Simulation summary

With HISS, we obtain for Al4GaFe7 in No. 164 a calculated energy band gap of 0.00 eV.

With HSE06 hybrid DFT, we obtain for CdCu2SiS4 in No. 31 a cell volume per atom of 19.5 Å³ per atom. Experimentally, CdCu2SiS4 (Pmn21) has a volume of 19.24 Å³/atom (diffraction).

With EAM (force field), we obtain for PtCo3Fe in No. 11 a cell volume per atom of 11.7 Å³ per atom.

With DFT (PBEsol), we obtain for GaPt6Mg in No. 123 (remark: without LO-TO splitting) an ω_max(Γ) of 294 1/cm.

With PET-OMAD-S+D3(BJ) (machine-learned potential), we obtain for Ga2Al4As3Sb3 in P3m1 a Voigt–Reuss–Hill shear modulus of 29.74 GPa, an aggregate Young's modulus Y (VRH) of 76.63 GPa, a c11 of 102.9 GPa, a c12 of 39.49 GPa, a c13 of 35.11 GPa and a c33 of 117.7 GPa.

With Stillinger-Weber (force field), we obtain for Zn6HgTe7 in No. 160 a bulk modulus K of 50 GPa.

Calculations on Cd3CaSe2Te2 in No. 156 with DFT (PBEsol) yield a formation energy of -0.66 eV atom⁻¹.

Calculations on WRu8 in I4/mmm with GFN1-xTB (tight binding) yield a c44 of 183.6 GPa, a Hill-averaged Poisson ratio of 0.232, a longitudinal sound velocity v_l (polycrystalline) of 5.681 km s⁻¹, a polycrystalline shear wave velocity of 3.355 km s⁻¹ and a Debye temperature derived from elastic moduli of 454.8 K.

With DFT (PBEsol), we obtain for Cu2MgGeSe4 in No. 121 (remark: doubtful: the gap is so narrow that the bands may be crossed or inverted) a calculated energy band gap of 0.10 eV.

Calculations on CoPt6Fe5 in No. 65 with DFT (PBEsol) yield a formation energy of -0.20 eV atom⁻¹.

Calculations on RhC6N6H3 in P-31m (on the lattice of CoC6N6H3) with DFT (PBEsol) (remark: doubtful) yield a directionally averaged hole effective mass (harmonic mean) of 2.467 m0.

With SevenNet-l3i5 (machine-learned potential), we obtain for Ir4MnLu2As3 in No. 115 (remark: not the ground state; doubtful: it relaxed to a cell whose proportions differ from the given one's by over 8%) a lowest optical-branch frequency at the BZ center (negative for an imaginary mode) of 36.63 1/cm.

Calculations on BaCa3Se4 in Cmmm with MS-PBEl (remark: doubtful) yield an average electron effective mass of 0.43 m0.

With SCAN+rVV10, we obtain for Ga4CoIrSc2 in No. 38 a calculated energy band gap of 0.00 eV.

With HSE06 hybrid DFT, we obtain for Cu2ZnCdGa2S6 in P1 (+1.2% biaxial strain in the (001) plane) a first-shell Cd bond distance (max.) of 2.610 Å and a perpendicular strain ε_⊥ along the (001) normal of -0.765 %.

Calculations on SnInTa6 in No. 200 with SevenNet-l3i5 (machine-learned potential) yield a formation energy of 0.04 eV atom⁻¹.